At the r2SCAN level, orthorhombic Y2RuNiGe4 (space group Amm2) shows an average volume per atom of 18 Å^3/atom. At the HSEsol level, orthorhombic TiIr2 (space group Pnma) shows an average volume per atom of 14 Å^3/atom. According to LDA, trigonal MgPbSnSe3 (space group P3m1) has an average volume per atom of 24 Å^3/atom. According to PET-MAD-S 1.6+D3(BJ) (machine-learned potential), monoclinic C12H12S4 (space group P2_1/c) (external pressure of 1 GPa) has an average volume per atom of 9 Å^3/atom. Measurements on C12H12S4 (P21/c) at ambient pressure find a volume of 10.66 Å³/atom (296 K, diffraction). At the PBEsol level, triclinic Ag2HgGeSOTe2 (space group P1) ((001) in-plane biaxial strain of -1%) shows an average volume per atom of 23 Å^3/atom. At the HSE06 level, orthorhombic Y3InS6 (space group Cmc2_1) (uniaxial strain ε = -0.75% along [100]) shows an average volume per atom of 23 Å^3/atom. According to PET-OMAD-S (machine-learned potential), tetragonal SrTiO3 (space group I4/m) ((001) in-plane biaxial strain of -2%) has an average volume per atom of 14 Å^3/atom. As measured, unstrained SrTiO3 (Pm-3m) has a volume of 11.91 Å³/atom (diffraction). According to WC, cubic inverse perovskite Ca3GeO (external pressure of 3 GPa) has an average volume per atom of 20 Å^3/atom. In the lab, Ca3GeO (Pm-3m) at ambient pressure shows a volume of 21.14 Å³/atom (diffraction). At the GAM level, orthorhombic ordered Ga0.25Al0.75P (space group Pmm2) ((100) in-plane biaxial strain of -1.5%) shows an average volume per atom of 20 Å^3/atom. According to Tersoff (force field), CSi5 (space group C222) has an average volume per atom of 16 Å^3/atom. According to PBEsol, monoclinic Fe3Sn4 (space group C2/m) (external pressure of 1.5 GPa) has an average volume per atom of 18 Å^3/atom. At the r2SCAN level, trigonal Mn2W7 (space group P-3m1) shows an average volume per atom of 15 Å^3/atom. At the OFR2 level, MgAu2SnS4 (space group P-42m) shows an average volume per atom of 23 Å^3/atom. According to PBEsol, tetragonal IrRh6In (space group P4/mmm) has an average volume per atom of 14 Å^3/atom. According to SCC-DFTB (tight binding), orthorhombic Ag5Si (space group Amm2) has an average volume per atom of 19 Å^3/atom. According to rVV10, triclinic C34H30N4S2 (space group P-1) (remark: doubtful: the cell isn't fully relaxed) has an average volume per atom of 10 Å^3/atom. As measured, C34H30N4S2 (P-1) has a volume of 10.35 Å³/atom (293 K, diffraction). According to r2SCAN+rVV10, trigonal MoCo3Si5 (space group P3m1) has an average volume per atom of 13 Å^3/atom. According to PBEsol, monoclinic ordered WGe0.5Si1.5 (space group Cm) has an average volume per atom of 14 Å^3/atom. According to PBEsol, orthorhombic LaWO4 (space group Cmmm) has an average volume per atom of 14 Å^3/atom. At the SCAN+rVV10 level, trigonal GeSb4Se7 (space group P-3m1) (uniaxial strain ε = +1.5% along [1-100]) shows an average volume per atom of 26 Å^3/atom. According to Stillinger-Weber (force field), orthorhombic Hg3ZnS2Se2 (space group Cmm2) (uniaxial strain ε = -2% along [100]) has an average volume per atom of 25 Å^3/atom. According to PBEsol, orthorhombic Hf3Cr2In3 (space group Immm) (FM state) has an average volume per atom of 19 Å^3/atom. According to MACE-MPA-0 (machine-learned potential), cubic PtCu3 (space group Pm-3m) (uniaxial strain ε = +1.5% along [110]) has an average volume per atom of 13 Å^3/atom. According to PET-OMAD-S (machine-learned potential), orthorhombic Fe2CoAl2Ga2 (space group Fmmm) ((001) in-plane biaxial strain of -4.5%) has an average volume per atom of 12 Å^3/atom.